With DFT-PBEsol, we obtain for ScNaAs2O7 [C2, no. 5] ((001) biaxial strain, ε = +1%) a calculated band gap Eg of 3.5 eV.

With GLLB-SC, we obtain for C18H12F4 [P-1, no. 2] (uniaxial strain ε = -1% along [010]) a calculated band gap Eg of 2.5 eV.

With MS2, we obtain for AuAlB4 [P6/mmm, no. 191] (pressure: 9 GPa) a calculated band gap Eg of 0.0 eV.

Calculations on Zr4Sr3BaO12 [P-42m, no. 111] with hybrid DFT (HSE06) yield a calculated band gap Eg of 5.1 eV.

Calculations on Sn2CdPbSe4 [Cccm, no. 66] with hybrid DFT (HSE06) yield a calculated band gap Eg of 0.0 eV.

Calculations on Cd3Zn2Se4Te [Imm2] with evGW0@PBEsol yield a calculated band gap Eg of 1.2 eV.

Calculations on AgAl3P2Se2 [P-4m2] (on the lattice of AgAl3As2Se2) with DFT-PBEsol yield a calculated band gap Eg of 1.2 eV.

Calculations on MgGaF5 [C2/c] with DFT (LDA) yield a calculated band gap Eg of 5.0 eV.

Calculations on COS [R3m, no. 160] ((10-10) biaxial strain, ε = +1%) with rVV10 yield a calculated band gap Eg of 4.4 eV.

Calculations on Sn2CuPd2Au [P3m1, no. 156] (uniaxial strain ε = -0.5% along [1-100]) with WC yield a calculated band gap Eg of 0.0 eV.

With TASK, we obtain for Kr [Im-3m, no. 229] (pressure: 2 GPa) a calculated band gap Eg of 11.4 eV. Experimentally, Kr (solid, Fm-3m) at ambient pressure has a band gap of 11.7 eV (from Wannier series limit, n=2 and 3 lines, optical exciton series).

Calculations on GaPtTi4 [I422, no. 97] (ε_biax = +2.4% in the (110) plane, all other strains zero) with DFT (r2SCAN) yield a calculated band gap Eg of 0.0 eV.

Calculations on CdMgO2 [Cmc21] with DFT (r2SCAN) yield a calculated band gap Eg of 1.1 eV.

Calculations on C15H10O2 [P-1] with rev-vdW-DF2 yield a calculated band gap Eg of 1.8 eV.

With B1WC, we obtain for PbLi2GeS3Se [Cm, no. 8] a calculated band gap Eg of 2.9 eV.

Calculations on hexagonal MoP ((11-20) biaxial strain, ε = -1%) with PBEsol+SOC yield a calculated band gap Eg of 0.0 eV. In the lab, unstrained MoP (P-6m2) shows a band gap of 0 eV (a metal, no gap).

With SOGGA11, we obtain for HfTeHI [R3m, no. 160] (+4.5% shear, axes [1-100] and [0001]) a calculated band gap Eg of 1.7 eV.

Calculations on VCa2O4 [Pbam, no. 55] (FM spin arrangement) with rMS-RPBEl yield a calculated band gap Eg of 1.1 eV.

Calculations on CaSr2BaS4 [Cmmm, no. 65] ((001) biaxial strain, ε = -2%) with PBE0 yield a calculated band gap Eg of 3.9 eV.

With GW (G0W0@HSE06), we obtain for CdPb4S5 [I4/mmm] a calculated band gap Eg of 1.4 eV.

With DFT-PBEsol, we obtain for SrSb4O6Br2 [I4/mmm, no. 139] a calculated band gap Eg of 0.0 eV.

With hybrid DFT (HSE06), we obtain for Pt5Ag3 [Amm2] (+0.5% biaxial strain in the (001) plane) a calculated band gap Eg of 0.0 eV.

With DFT (LDA), we obtain for C3H9ClSn [P21/m] a calculated band gap Eg of 4.7 eV.

Calculations on monoclinic VTe2 with rev-vdW-DF2 yield a calculated band gap Eg of 0.0 eV.